{"formula": "NiPdAu2O4", "sg": "C2/m", "xc": "r2SCAN+U", "formation energy [eV per atom]": -0.66}
{"formula": "strontium aluminate", "sg": "C2", "xc": "DFT-r2SCAN", "formation energy [eV per atom]": -3.31, "lab value": "SrAl2O4 (P21): formation enthalpy -2325 kJ/mol, or -3.442 eV/atom (298 K, Barin's thermochemical tables)"}
{"formula": "ZnMnSnF6", "sg": "P-31c", "xc": "r2SCAN+U", "formation energy [eV per atom]": -2.60}
{"formula": "Na2CuP", "sg": "Cmcm", "xc": "DFT-r2SCAN", "formation energy [eV per atom]": -0.47}
{"formula": "CsNdS2", "sg": "R-3m", "xc": "r2SCAN+rVV10", "formation energy [eV per atom]": -2.13}
{"formula": "Ti4V2O9", "sg": "Cc", "xc": "r2SCAN+U", "formation energy [eV per atom]": -2.98}
{"formula": "Gd2Zn(SO4)2(TeO3)2", "sg": "P-1", "xc": "DFT-r2SCAN", "formation energy [eV per atom]": -2.05}
{"formula": "Nd2TeS2", "sg": "P-3m1", "xc": "r2SCAN+rVV10", "formation energy [eV per atom]": -2.19}
{"formula": "calcium zirconium oxide", "sg": "R3c", "xc": "DFT-r2SCAN", "formation energy [eV per atom]": -3.58, "lab value": "CaZrO3 (Pnma): formation enthalpy -1767 kJ/mol (298 K, Kubaschewski's thermochemical tables)"}
{"formula": "AgSbF7", "sg": "Pnma", "xc": "DFT-r2SCAN", "formation energy [eV per atom]": -2.10}
{"formula": "Ruddlesden–Popper KLaTiO4", "xc": "DFT-r2SCAN", "formation energy [eV per atom]": -3.27}
{"formula": "Mg6Ni16As7", "sg": "Fm-3m", "xc": "DFT-r2SCAN", "formation energy [eV per atom]": -0.34}